Simulation summary

Ge3Si in P3m1, neutral Li interstitial, 36-atom cell, Ge-rich
functional: rSCAN
formation enthalpy: 0.26 eV

2H-MoS2 in P63/mmc, neutral Mo vacancy, 24-atom cell, S-rich
functional: PET-OMat-S+D3(BJ) (machine-learned potential)
formation enthalpy: 3.63 eV

Al2SeS, neutral Se vacancy in a sheet, 36-atom cell
functional: PBE
remark: doubtful
E_vac − E_CBM: 4.25 eV

thortveitite-type In2Ge2O7 in C2/m, No. 12, (110) surface, 5.2 Å thick layer
functional: PBE
E_vac − E_VBM: 7.26 eV

Ti2VN3 in I4/mmm, No. 139, (110) surface, 8.3 Å thick layer
functional: r2SCAN
surface energy γ: 1.37 J/m²

ordered Si0.75Ge0.25O2 in C2, No. 5
functional: MACE-MPA-0 (machine-learned potential)
average volume per atom: 15.7 Å³/atom

hexagonal GeO2, (0001) surface, 7.6 Å thick layer
functional: PBEsol
E_vac − E_CBM: 5.56 eV

rock-salt PbTe, (001) surface, 9.6 Å thick layer
functional: PBEsol
⟨dNN⟩: 3.133 Å
slab thickness between the outermost nuclei: 6.375 Å
minimum distance between any two atoms: 3.080 Å

In2Ga3AlAs6 in Pm, Cd substituting for Ga (site 1 of 3), 1 in 6
functional: PBEsol
ΔE_sub: 1.03 eV

HfZrNbN3 in P3m1, No. 156, (11-20) surface, 8.0 Å thick layer
functional: MACE-MPA-0 (machine-learned potential)
surface energy γ: 2.17 J/m²

wurtzite GaAs in P63mc, (10-10) surface, 10.6 Å film
functional: HSE06@PBE
theoretical min. direct gap: 1.419 eV
experiment: bulk GaAs (sphalerite, F-43m): band gap = 1.42 eV (298 K)

Cr3Si in Fm-3m
functional: r2SCAN
remark: doubtful
total magnetic moment per atom: 0.50 μB/atom

NbWS2Se2 in Pm, As substituting for Se (site 4 of 4), 12.5% As
functional: PBE+D3(BJ)
N(E) within ~0.4 eV of EF: 0.485 states/eV per atom

GeSb2Se4, sheet
functional: optB88-vdW
remark: doubtful
E_vac − E_VBM: 4.93 eV

NiCu3 in C2/m, (010) surface, 6.3 Å film
functional: PBEsol
surface energy γ: 2.09 J/m²

tetragonal rutile SnO2, (001) surface, 4.9 Å thick layer
functional: HSEsol
theoretical min. direct gap: 2.093 eV
experiment: bulk SnO2 (P42/mnm): band gap = 3.6 eV (0 K)

ordered Cs0.5Rb0.5Cl in P4/mmm, No. 123
functional: GW (G0W0 from PBE)
theoretical energy band gap: 7.55 eV

Li4H8O4Br3Cl in Pm, No. 6
functional: PBEsol
polycrystalline transverse sound velocity: 2.467 km s⁻¹
elastic-constant Debye temperature TD: 357.9 K

CdI2-type IrTe2, (10-10) surface, 10.2 Å thick layer
functional: PBE
theoretical energy band gap: 0.00 eV
experiment: bulk IrTe2 (C2/m): band gap = 0 eV (a metal, no gap)

NaLaHfZrO6 in I-4
functional: r2SCAN
theoretical energy band gap: 4.37 eV

BaS2 in C2/c, (010) surface, 9.6 Å film
functional: PBE+D4
theoretical min. direct gap: 1.708 eV

RbAuBr3 in C2/m, No. 12, (010) surface, 14.9 Å thick layer
functional: PBE
⟨dNN⟩: 2.688 Å
slab thickness between the outermost nuclei: 14.62 Å
minimum distance between any two atoms: 2.448 Å

wurtzite GaN in P63mc, No. 186, (10-10) surface, 8.3 Å thick layer
functional: revPBE+D3(BJ)
E_vac − E_CBM: 3.60 eV
experiment: electron affinity = 4.06 eV ((10-10) face, scanning tunnelling spectroscopy in vacuum)

MgCaCl4 in P2/m, sheet, 2 layers
functional: HSE06@PBE
E_vac − E_CBM: 2.23 eV